First-principles data

Calculations on K₂NbO₆Ta [Fm3̄m] with MACE-MPA-0 (machine-learned potential) yield a volume of 13.2 Å³ per atom.

As measured, unstrained LaNi5 (Haucke compound, P6/mmm) has a band gap of 0 eV (a metal, no gap). With PBEsol, we obtain for LaNi₅ (lanthanum pentanickel) [P6/mmm] (in the unit cell of LaZn₅) a calculated band gap of 0.00 eV.

With vdW-DF2, we obtain for MnBr₂ (manganese(II) bromide) [P3̄m1] (remark: not the ground state; without LO-TO splitting) a highest zone-center phonon frequency of 197 cm⁻¹.

With PBE+D3, we obtain for K₂OSe [P6₃mc] (uniaxially strained by +0.8% along [0001]) a calculated smallest direct gap of 0.962 eV.

With MACE-MPA-0 (machine-learned potential), we obtain for CoNi₂Pd [Cmmm] a shear modulus (Hill average) of 91.17 GPa, a Young's modulus (Hill average) of 236.5 GPa, a Poisson's ratio (Hill average) of 0.297, a longitudinal speed of sound in a polycrystal of 5.736 km/s, a transverse speed of sound in a polycrystal of 3.083 km/s and an elastic Debye temperature of 444.7 K.

Experiment gives Ge (Fd-3m) a density of 5.36 g/cm³ (diamond cubic). With PBEsol, we obtain for germanium-I (remark: doubtful) a density of 5.286 g/cm³.

With r²SCAN+rVV10, we obtain for AsBInN [P3m1] (in the unit cell of GaBNAs) a mean distance to the nearest neighbour of 2.074 Å and a mean distance from the In site to its 9 nearest neighbours of 2.832 Å.

Calculations on Ge₂HfO₈Zr [I4̄m2] with PBE yield a volume of 12.0 Å³ per atom.

With PBEsol+D3(BJ), we obtain for Li₈OS₃ [Pm3̄m] (+2.25% equibiaxial strain in (001)) (remark: doubtful) a hole mass (harmonic mean over directions) of 0.740 m_e.

Calculations on Al₄Cu₄PdSn [Cm] (+1% equibiaxial strain in (001)) with PBEsol yield an energy relative to the unstrained cell of 1.667 meV/atom and a mean in-plane stress, positive in tension of 2.016 GPa.

Calculations on O₄SiSn [Pmma] (P = 1.5 GPa) with PET-MAD-S 1.6 (machine-learned potential) yield a volume of 21.7 Å³ per atom.

In the lab, InAs0.50Sb0.50 (alloy, zinc blende, F-43m) shows a band gap of 0.11 eV (film, 5 K, magneto-infrared transmission). With PBE, we obtain for In2SbAs [P-4m2] a calculated band gap of 0.00 eV.

As measured, unstrained Si3N4 (P63/m) has a volume of 10.39 Å³/atom (150 K, diffraction). Calculations on cubic silicon nitride (+1.2% equibiaxial strain in (001)) with GFN1-xTB (tight binding) yield a volume of 9.2 Å³ per atom.

Calculations on As₄BIn₅PSb [Pm] with PET-OMat-S (machine-learned potential) yield a volume of 27.1 Å³ per atom.

Calculations on AsGaInP [P3m1] (uniaxially strained by -2% along [0001]) with PBEsol yield a calculated smallest direct gap of 0.147 eV.

Calculations on Al₂CoIr [Fm3̄m] (uniaxially strained by +1% along [111]) with LDA yield a density of states within about 0.2 eV of the Fermi level of 0.403 states/eV per atom and a mean Fermi velocity of 3.635 10⁵ m/s.

With PBEsol, we obtain for HfN₂Ti [P3m1] (uniaxial strain ∥ [11̄00]: +1%, transverse dimensions constant) a density of states within about 0.4 eV of the Fermi level of 0.351 states/eV per atom, an energy relative to the unstrained cell of 1.524 meV/atom and a uniaxial stress, positive in tension of 4.995 GPa.

With GW (G0W0 from PBE), we obtain for GaN₂Sc [P3m1] (in the unit cell of ScAlN₂) a calculated smallest direct gap of 3.171 eV.

Calculations on Se₃TeWZr [P3m1] with LDA yield a density of states within about 0.2 eV of the Fermi level of 0.522 states/eV per atom.

Calculations on calcite (calcium carbonate) with LDA (remark: doubtful: it includes the strain energy of another functional's geometry) yield an energy relative to the Pnma structure of -14.48 meV/atom.

Calculations on Ga₃Mo₂ [P4/m] with PET-OMat-S (machine-learned potential) yield a volume of 15.5 Å³ per atom.

With r2SCAN, we obtain for CHf₂N [Pm] a volume of 12.0 Å³ per atom.

Calculations on GeHf₃O₈ [P4/mmm] with PBE (remark: doubtful: the gap is so narrow that the bands may be crossed or inverted) yield a calculated band gap of 0.10 eV.

As measured, In0.5Ga0.5N (alloy, wurtzite, P63mc) has a band gap of 1.75 eV (film, 295 K, optical absorption). With HSE06@PBE, we obtain for GaInN₂ [P3m1] (uniaxially strained by -1% along [112̄0]) a calculated band gap of 1.33 eV.

With PBE+U, we obtain for Bi₃Eu₃Sb₂Zr [P6₃/mcm] a largest spin moment on one atom of 6.740 μB.

With MEAM (force field), we obtain for MoPt [P6̄m2] (-3% biaxial strain in (0001), no Poisson relaxation) (remark: without LO-TO splitting) a highest zone-center phonon frequency of 363 cm⁻¹.

With LDA, we obtain for F₄Na₃Rb [Imma] (ordered Imma structure with 50% unlike-atom pairs) (remark: doubtful) a hole mass (harmonic mean over directions) of 1.739 m_e.

Experiment gives YP (Fm-3m) a density of 4.32 g/cm³ (X-ray). With PBEsol, we obtain for YP (yttrium phosphide) [P6₃/mmc] a density of 3.681 g/cm³, a mean distance to the nearest neighbour of 2.740 Å, a lattice constant a of 4.746 Å, a lattice constant c of 5.545 Å and a shortest distance from Y to another atom of 2.740 Å.

Calculations on NaCuSc2Te4 [P4/mmm] with PBE yield a volume of 25.9 Å³ per atom.

Calculations on GeN₈Sn₅ [F4̄3m] (uniaxial strain ∥ [001]: +3%, transverse dimensions constant) with r2SCAN yield a mean distance to the nearest neighbour of 2.076 Å, a shortest distance from Ge to its first shell of neighbours of 1.995 Å and a longest distance from Ge to its first shell of neighbours of 1.995 Å.

Calculations on C₃NTi₄ [R3̄m] (-0.75% equibiaxial strain in (0001)) with rSCAN yield a density of states within about 0.2 eV of the Fermi level of 0.201 states/eV per atom.

Calculations on Mn₂MoP₁₂ [C2/c] with PBE yield a largest spin moment on one atom of 0.000 μB.